First-principles data

Compound	Symmetry	Case	experimental value	Functional	Remark	Magnetic moment [μB/atom]
Nb2TiO6	P-3m1	-	-	DFT-PBEsol	-	0.03
CoNiCu	I4mm, no. 107	-	-	SCAN	-	0.81
LiCr8O13	R-3	-	-	DFT-r2SCAN	-	1.04
Ni₂Hg₆Zn₅	I4̄3m, no. 217	-	-	DFT-PBE	-	0.00
tolbachite (CuCl₂)	-	-	-	r2SCANh	-	0.00
NiSnCl6	R3	on the lattice of NiSnBr6	-	r2SCAN0	-	0.25
Cr₂IBr₅	-	sheet, +2% biaxial strain in its plane	-	HSEsol	-	0.75
CaLa₂FeO₆	R3̄, no. 148	-0.5% uniaxial strain along [0001]	-	DFT-PBEsol	-	0.20
Ca2TiRuO6	P4/mmm	-	-	DFT-PBE	-	0.04
NaCrSe₂	C2/m, no. 12	-	NaCrSe2 (R-3m): saturation moment per atom 0.75 μB (single crystal, in a saturating field, 2 K, SQUID magnetometry)	mBJ	not the ground state	0.00
PtNi₂	I4/mmm, no. 139	+1.6% uniaxial strain along [110]	-	DFT (LDA)	-	0.54
Fe₃Co₅	Pmm2, no. 25	+1.5% uniaxial strain along [001]	-	DFT-r2SCAN	-	2.25
K₄MoPtF₁₂	R3̄m, no. 166	-	-	DFT-PBE	-	0.11
Co3Ni4Cu	P3m1	-3% biaxial strain in the (10-10) plane, other dimensions held	-	DFT-PBEsol	-	0.91
MnPtNi₆	Pmm2, no. 25	-	-	revPBE	-	0.93
Pb2RuNbO6	P4/mmm	-	-	DFT-PBEsol	-	0.10
MnP₂O₇	P2₁, no. 4	-	-	PBE+U	-	0.30
Fe₂Ni	I4/mmm, no. 139	-	-	WC	-	1.78
Rb₂AgMnF₆	Fm3̄m, no. 225	-	-	optB86b-vdW	-	0.40
MnFe₇B₄	Amm2, no. 38	at 2.5 GPa	-	DFT-PBE	-	1.09
MnMoN₂	P6̄m2, no. 187	+2% biaxial strain in the (11-20) plane	-	DFT-r2SCAN	-	0.00
Mn₂NAs	P6̄m2, no. 187	-	-	DFT (LDA)	-	0.57
LuGdIn2	Fm-3m	-	-	DFT-r2SCAN	-	1.86
Cs₂KCrO₃	P2₁3, no. 198	-	-	DFT-r2SCAN	-	0.43